revTPSS run on La₄Ag₃Zn (P4/mmm) finished: density of states within about 0.2 eV of the Fermi level = 1.085 states/eV per atom
HSE06+D3(BJ) run on AlClIBr (P1) (remark: doubtful) finished: hole mass (harmonic mean over directions) = 2.668 m_e
PET-OMat-S (machine-learned potential) run on ordered C₂Si₀.₅Ge₂.₅ (Cm) finished: energy of formation = 0.6 eV/atom
BLYP run on Fe3CoSn8 (P422) (remark: not the ground state; doubtful: it includes the strain energy of another functional's geometry) finished: energy of mixing from FeSn2 and CoSn2 in the I4/mcm structure = 5.387 meV/atom
LDA run on ReNCl4 (I4) finished: lowest optical phonon at the zone centre (negative if imaginary) = 128.6 cm⁻¹
AK13 run on BiSbTe₃ (P2/m) finished: mean electron mass = 0.20 m_e
r2SCAN run on PbHgSeTe (P6̄m2) (remark: doubtful: it includes the strain energy of another functional's geometry) finished: energy of formation = -0.2 eV/atom
r²SCAN+rVV10 run on corundum-type V2O3 (R-3c) finished: net moment = 0.8 μB/atom
r2SCAN run on Zn₂TaN₃ (Cmc2₁) (remark: without LO-TO splitting) finished: top optical phonon = 845 cm-1
r2SCAN run on CoPt (Pmma) (remark: not the ground state) finished: density of states within about 0.4 eV of the Fermi level = 0.834 states/eV per atom, highest zone-centre vibration of the computed cell = 239.1 cm⁻¹, largest spin moment on one atom = 2.199 μB; vs expt.: CoPt (CuAuI type, P4/mmm): ordered moment = 1.6 μB (for Co, ordered)
r2SCAN run on cubic cadmium monosulfide (F4̄3m) finished: volume = 25 Å³/atom; vs expt.: volume = 24.81 Å³/atom (diffraction)
PBEsol run on HfZrNiSi₃ (Amm2) finished: density of states within about 0.2 eV of the Fermi level = 0.594 states/eV per atom, shear modulus (Hill average) = 63.98 GPa, Young's modulus (Hill average) = 165.4 GPa, Poisson's ratio (Hill average) = 0.293, longitudinal speed of sound in a polycrystal = 5.503 km/s, transverse speed of sound in a polycrystal = 2.979 km/s
r2SCAN run on Ti₄NiGaC₂ (P6̄m2) finished: energy of formation = -0.7 eV/atom
r²SCAN+D3(BJ) run on ordered Mg₀.₅Cd₀.₅Te₀.₂₅S₀.₇₅ (Cm) finished: calculated band gap = 1.5 eV
LDA run on Zn₃In₂O₆ (R3m), +1.5% biaxial strain parallel to (0001) finished: volume = 13 Å³/atom
AM05 run on MgSe₂ (R3̄m) finished: volume = 25 Å³/atom
r2SCAN run on Rb3GaF6 (P-1) finished: mean electron mass = 0.50 m_e
PET-MAD-S 1.6 (machine-learned potential) run on RuIrGa₂ (P4/mmm) (remark: without LO-TO splitting) finished: top optical phonon = 239 cm-1
PBEsol run on rhombohedral elemental antimony, +0.5% biaxial strain parallel to (112̄0) finished: lowest optical phonon at the zone centre (negative if imaginary) = 92.13 cm⁻¹
LDA run on CdRhF6 (R-3) finished: density of states within about 0.2 eV of the Fermi level = 0.852 states/eV per atom, spin polarisation near the Fermi level = -92.68 %, largest spin moment on one atom = 0.654 μB
r2SCAN run on Sc2AsTe (R-3m) finished: density of states within about 0.2 eV of the Fermi level = 0.462 states/eV per atom, mean Fermi velocity = 4.711 10⁵ m/s
PET-OMat-S (machine-learned potential) run on ordered ZnS₀.₅Te₀.₅ (P3m1), -1.2% biaxial strain parallel to (112̄0) finished: energy relative to the unstrained cell = 2.247 meV/atom, mean in-plane stress, positive in tension = -1.191 GPa
LDA run on CoAg₂SnSe₄ (I4̄) (remark: not the ground state) finished: density of states within about 0.2 eV of the Fermi level = 0.531 states/eV per atom, spin polarisation near the Fermi level = -41.34 %, largest spin moment on one atom = 1.787 μB
TM run on ordered W₀.₅Mo₀.₅Al (Pm), using the WMoNi₂ cell parameters (remark: doubtful) finished: mean Fermi velocity = 5.092 10⁵ m/s
LDA run on hexagonal vanadium diboride, +1.5% shear, axes [0001] and [11̄00] finished: lowest optical phonon at the zone centre (negative if imaginary) = 483.8 cm⁻¹
Stillinger-Weber (force field) run on ordered CdS₀.₂₅Se₀.₅Te₀.₂₅ (R3m) finished: lowest optical phonon at the zone centre (negative if imaginary) = 46.07 cm⁻¹
AM05 run on HfTaNbC₃ (P4mm) finished: volume = 11 Å³/atom
r2SCAN run on Ag₂Cu (P4/mmm) finished: volume = 15 Å³/atom
HSE06 run on monoclinic hafnium(IV) oxide (P2₁/c) finished: calculated smallest direct gap = 5.742 eV; vs expt.: smallest direct gap = 5.61 eV (monoclinic, powder, 300 K, diffuse reflectance)
PET-MAD-S 1.6 (machine-learned potential) run on ordered Hf₀.₅Ti₁.₅CN (Pmmm) finished: shear modulus (Hill average) = 170.5 GPa, Young's modulus (Hill average) = 418.4 GPa, Poisson's ratio (Hill average) = 0.227, longitudinal speed of sound in a polycrystal = 8.074 km/s, transverse speed of sound in a polycrystal = 4.798 km/s, elastic Debye temperature = 722.7 K
PBEsol run on NaLi₂LaBi₂ (P3̄m1) finished: volume = 25 Å³/atom
MGGAC run on ordered BeBr₁.₅I₀.₂₅Cl₀.₂₅ (P1) (remark: doubtful) finished: mean electron mass = 0.94 m_e